[DFT (PBEsol)] TaWTiRu (#216): elastic stiffness constant C44 = 73.46 GPa, intraband plasma frequency ωp (isotropic average) = 5.410 eV, orientationally averaged ρλ figure of merit = 11.62 10⁻¹⁶ Ω m², ν_VRH = 0.346, longitudinal sound velocity vl (polycrystalline) = 5.082 km/s, speed of sound (shear waves, polycrystal) = 2.463 km/s
[MACE-MPA-0 (machine-learned potential)] HfVNbN3 (#107) (remark: not the ground state): elastic stiffness constant C44 = 65.35 GPa, ν_VRH = 0.337, longitudinal sound velocity vl (polycrystalline) = 6.773 km/s, speed of sound (shear waves, polycrystal) = 3.356 km/s, Debye characteristic temperature from elastic data = 508.7 K
[PET-OMAD-S (machine-learned potential)] PbSnSeTe (#160): elastic stiffness constant C44 = 37.49 GPa, ν_VRH = 0.334, longitudinal sound velocity vl (polycrystalline) = 3.015 km/s, speed of sound (shear waves, polycrystal) = 1.505 km/s, Debye characteristic temperature from elastic data = 162.3 K [experiment: PbSnSeTe (alloy, Fm-3m): Debye temperature 180 K (from elastic constants, from measured sound speeds)]
[PET-OMAD-S (machine-learned potential)] CaMg2Bi2 (#164), at 1 GPa: elastic stiffness constant C44 = 28.96 GPa, ν_VRH = 0.238, longitudinal sound velocity vl (polycrystalline) = 3.574 km/s, speed of sound (shear waves, polycrystal) = 2.096 km/s, Debye characteristic temperature from elastic data = 226.0 K
[PET-MAD-S 1.6 (machine-learned potential)] AlWRuC (#187): elastic stiffness constant C44 = 69.74 GPa, ν_VRH = 0.313, longitudinal sound velocity vl (polycrystalline) = 5.887 km/s, speed of sound (shear waves, polycrystal) = 3.072 km/s, Debye characteristic temperature from elastic data = 444.5 K
[PET-MAD-S 1.6 (machine-learned potential)] KTiS2 (#164): elastic stiffness constant C44 = 34.64 GPa, ν_VRH = 0.249, longitudinal sound velocity vl (polycrystalline) = 6.007 km/s, speed of sound (shear waves, polycrystal) = 3.473 km/s, Debye characteristic temperature from elastic data = 419.0 K
[PET-OMAD-S (machine-learned potential)] TiNb2Ru3 (P4/mmm): elastic stiffness constant C44 = 72.24 GPa, ν_VRH = 0.366, longitudinal sound velocity vl (polycrystalline) = 5.686 km/s, speed of sound (shear waves, polycrystal) = 2.612 km/s, Debye characteristic temperature from elastic data = 355.4 K
[DFT (r2SCAN)] YTiGa (#129): elastic stiffness constant C44 = 48.49 GPa, intraband plasma frequency ωp (isotropic average) = 2.645 eV, bare in-plane plasma frequency ωp,ab = 2.881 eV, free-carrier plasma energy in the c direction = 2.093 eV, orientationally averaged ρλ figure of merit = 18.79 10⁻¹⁶ Ω m², ρλ figure of merit for basal-plane transport = 17.07 10⁻¹⁶ Ω m²
[PET-OMat-S (machine-learned potential)] TiMo2 (#139): elastic stiffness constant C44 = 46.17 GPa, ν_VRH = 0.357, longitudinal sound velocity vl (polycrystalline) = 5.665 km/s, speed of sound (shear waves, polycrystal) = 2.670 km/s, Debye characteristic temperature from elastic data = 356.2 K
[PET-OMAD-S (machine-learned potential)] InAl2P2As (#156): elastic stiffness constant C44 = 29.80 GPa, ν_VRH = 0.296, empirical Vickers hardness estimate = 5.098 GPa, longitudinal sound velocity vl (polycrystalline) = 5.603 km/s, speed of sound (shear waves, polycrystal) = 3.016 km/s, Debye characteristic temperature from elastic data = 353.6 K
[PET-OMAD-S (machine-learned potential)] Mo2AsSb (#187): elastic stiffness constant C44 = 138.7 GPa, ν_VRH = 0.281, longitudinal sound velocity vl (polycrystalline) = 5.489 km/s, speed of sound (shear waves, polycrystal) = 3.031 km/s, Debye characteristic temperature from elastic data = 388.7 K
[PET-OMAD-S (machine-learned potential)] CdZnO2 (R3m): elastic stiffness constant C44 = 19.21 GPa, ν_VRH = 0.398, longitudinal sound velocity vl (polycrystalline) = 4.875 km/s, speed of sound (shear waves, polycrystal) = 2.010 km/s, Debye characteristic temperature from elastic data = 282.2 K
[PET-OMAD-S (machine-learned potential)] chalcopyrite zinc silicon arsenide: elastic stiffness constant C44 = 57.77 GPa, ν_VRH = 0.245, longitudinal sound velocity vl (polycrystalline) = 5.235 km/s, speed of sound (shear waves, polycrystal) = 3.042 km/s, Debye characteristic temperature from elastic data = 362.0 K [experiment: Debye temperature 347 K (chalcopyrite, calorimetric, 0 K value, low-temperature specific heat)]
[PET-MAD-S 1.6 (machine-learned potential)] AlBPSb (P3m1): elastic stiffness constant C44 = 40.30 GPa, ν_VRH = 0.234, empirical Vickers hardness estimate = 8.414 GPa, longitudinal sound velocity vl (polycrystalline) = 6.297 km/s, speed of sound (shear waves, polycrystal) = 3.708 km/s, Debye characteristic temperature from elastic data = 454.4 K
[DFT (PBEsol)] SnSi3 (#115), -0.75% biaxial strain in the (001) plane: elastic stiffness constant C44 = 55.28 GPa, energy difference ΔE with respect to the unstrained lattice = 1.109 meV per atom, ⟨σ∥⟩ (tension positive) = -0.935 GPa, ν_VRH = 0.257, longitudinal sound velocity vl (polycrystalline) = 6.171 km/s, speed of sound (shear waves, polycrystal) = 3.528 km/s
[DFT (PBEsol)] AgTlSe2 (#122): elastic stiffness constant C44 = 19.00 GPa, ν_VRH = 0.381, longitudinal sound velocity vl (polycrystalline) = 3.120 km/s, speed of sound (shear waves, polycrystal) = 1.366 km/s, Debye characteristic temperature from elastic data = 150.5 K